HSeY (space group P-6m2)
functional: MACE-MPA-0+D3(BJ) (machine-learned potential)
cell volume per atom: 16.4 Å³ per atom

cubic SeZn
functional: PBE
cell volume per atom: 23.6 Å³ per atom
experiment: volume = 22.55 Å³/atom (diffraction)

AlGaP2 (space group P-4m2)
functional: GFN1-xTB (tight binding)
cell volume per atom: 21.9 Å³ per atom

K7LiS4 (space group P-43m)
functional: PET-OMAD-S (machine-learned potential)
cell volume per atom: 30.9 Å³ per atom

HfGe3O8 (space group Immm)
functional: PBEsol
cell volume per atom: 10.2 Å³ per atom

AgMo3 (space group Pm-3m)
functional: PBE
cell volume per atom: 15.9 Å³ per atom

rorisite (CaClF), pressurized to 2 GPa
functional: PET-OMAD-S+D3(BJ) (machine-learned potential)
cell volume per atom: 15.6 Å³ per atom
experiment: CaClF (P4/nmm) at ambient pressure: volume = 17.23 Å³/atom (diffraction)

HfN2Ti3 (space group Amm2)
functional: r2SCAN
cell volume per atom: 13.1 Å³ per atom